With PBEsol+D3(BJ), we obtain for zinc-blende ZnSe (F-43m) a mean atomic volume of 21.7 A^3/atom. In the lab, it shows a volume of 22.55 Å³/atom (diffraction).
With PBE+D3(BJ), we obtain for monoclinic ordered ZrI₁.₅Br₁.₅ (No. 6) (at a pressure of 1 GPa) a mean atomic volume of 31.7 A^3/atom.
With PBE+D3(BJ), we obtain for orthorhombic PTaF₈ (No. 65) (at a pressure of 1.5 GPa) a mean atomic volume of 14.1 A^3/atom.
With PBE, we obtain for 2H-gallium(III) arsenide a mean atomic volume of 24.0 A^3/atom. When GaAs (F-43m) is measured, the volume is 22.59 Å³/atom (diffraction).
Calculations on cubic GaLa₂BO₆ (No. 225) with LDA yield a mean atomic volume of 10.0 A^3/atom.
Calculations on β-lithium aluminide (biaxial ε∥ = +1%, (111) plane) with r2SCAN yield a mean atomic volume of 16.3 A^3/atom.
Calculations on monoclinic ordered CdS₀.₅Se₀.₅ (No. 8) with Stillinger-Weber (force field) yield a mean atomic volume of 26.2 A^3/atom.
Calculations on trigonal ordered InSe₀.₁₂₅S₀.₈₇₅ (No. 156) (at a pressure of 0.5 GPa) with PBE+D3(BJ) yield a mean atomic volume of 26.1 A^3/atom.
Calculations on CaF2-type cobalt disilicide (+3% uniaxial strain parallel to [110]) with LDA yield a mean atomic volume of 12.4 A^3/atom. In experiments on unstrained CoSi2 (Fm-3m), the volume is 12.87 Å³/atom (diffraction).
Calculations on fcc indium metal with LDA yield a mean atomic volume of 24.8 A^3/atom. In the lab, In (I4/mmm) shows a volume of 26.14 Å³/atom (diffraction).
With PBE, we obtain for monoclinic CuLi₃F₆ (No. 14) a mean atomic volume of 10.0 A^3/atom.
With LAK, we obtain for Pb2SSe (R-3m) (at 3 GPa) a mean atomic volume of 28.1 A^3/atom.
Calculations on monoclinic ReMoS₃Se (No. 6) with rVV10 yield a mean atomic volume of 19.0 A^3/atom.
Calculations on orthorhombic TiWO₄ (No. 65) (biaxial ε∥ = -1.5%, (001) plane) with PET-OMAD-S (machine-learned potential) yield a mean atomic volume of 10.6 A^3/atom.
Calculations on hexagonal CoRu₅ (No. 187) with SevenNet-0 (machine-learned potential) yield a mean atomic volume of 13.4 A^3/atom.
With r2SCAN, we obtain for delafossite AgLuO₂ (at a pressure of 1.5 GPa) a mean atomic volume of 15.5 A^3/atom.
With PW91, we obtain for TiWAl6 (P4/mmm) a mean atomic volume of 15.5 A^3/atom.
Calculations on trigonal Hf₂Si₃C₅ (No. 156) with SCAN yield a mean atomic volume of 12.4 A^3/atom.
With r²SCAN+rVV10, we obtain for cubic calcium dihydride (No. 225) a mean atomic volume of 13.1 A^3/atom. Experimentally, CaH2 (Pnma) has a volume of 12.23 Å³/atom (293 K, diffraction).
Calculations on trigonal Sn₃S₅Se (No. 156) (biaxial ε∥ = -0.75%, (0001) plane) with PBE+D3(BJ) yield a mean atomic volume of 22.8 A^3/atom.
With PET-OMAD-S (machine-learned potential), we obtain for Ruddlesden-Popper distrontium stannate (No. 139) (biaxial ε∥ = +1%, (100) plane) a mean atomic volume of 14.9 A^3/atom.
Calculations on fcc zirconium with PBE yield a mean atomic volume of 23.2 A^3/atom. Experiment gives Zr (Im-3m) a volume of 23.72 Å³/atom (diffraction).
With EAM (force field), we obtain for CoPt3Ni2Cu6 (Pmm2) (-2.4% biaxial strain in the (100) plane) a mean atomic volume of 11.5 A^3/atom.
Calculations on orthorhombic GaIn₂PAs₂ (No. 71) (at a pressure of 1 GPa) with LDA yield a mean atomic volume of 20.3 A^3/atom.